With r2SCAN, we obtain for RbAg3Se2 (space group P-3m1) (remark: without LO-TO splitting) a highest zone-center phonon of 265 cm-1.
Calculations on BaSi2 (space group P4332) with LDA (remark: without LO-TO splitting) yield a highest zone-center phonon of 376 cm-1. When BaSi2 (orthorhombic, Pnma) is measured, the highest zone-centre phonon is 486 cm⁻¹ (film, Raman microscopy).
With r2SCAN, we obtain for CrCo5 (space group P4/mmm) (remark: without LO-TO splitting) a highest zone-center phonon of 298 cm-1.
With MACE-MPA-0+D3(BJ) (machine-learned potential), we obtain for ordered Cd0.2Zn0.8Se0.8Te0.2 (space group Imm2) (remark: without LO-TO splitting) a highest zone-center phonon of 231 cm-1.
Calculations on ordered Hg0.5Zn0.5Se0.5Te0.5 (space group I212121) (at a pressure of 8 GPa) with PET-OMAD-S (machine-learned potential) (remark: without LO-TO splitting) yield a highest zone-center phonon of 273 cm-1.
Calculations on ZnS (space group R3m) (on the lattice of ZnSe) with r2SCAN (remark: without LO-TO splitting) yield a highest zone-center phonon of 280 cm-1. Measurements on unstrained ZnS (F-43m) find a highest zone-centre phonon of 277 cm⁻¹ (Raman scattering at room temperature).
Calculations on FrCsPb2F6 (space group Fm-3m) (-2.4% biaxial strain in (111), no Poisson relaxation) with PET-MAD-S 1.6 (machine-learned potential) (remark: without LO-TO splitting) yield a highest zone-center phonon of 483 cm-1.
With PBEsol, we obtain for ZrGe2 (space group Fddd) (remark: without LO-TO splitting) a highest zone-center phonon of 265 cm-1.
With HSE06, we obtain for In6N3PAs2 (space group P31m) (remark: without LO-TO splitting) a highest zone-center phonon of 507 cm-1.
Calculations on Na2CsNbO4 (space group I-42m) with MACE-MPA-0 (machine-learned potential) (remark: without LO-TO splitting) yield a highest zone-center phonon of 746 cm-1.
Calculations on Mo2GaC MAX phase (space group P63/mmc) (+2% uniaxial strain along [1-100], other dimensions held) with r2SCAN (remark: without LO-TO splitting) yield a highest zone-center phonon of 594 cm-1.
Calculations on Pd5PtAg2 (space group P2/m) with PET-OMat-S (machine-learned potential) (remark: without LO-TO splitting) yield a highest zone-center phonon of 202 cm-1.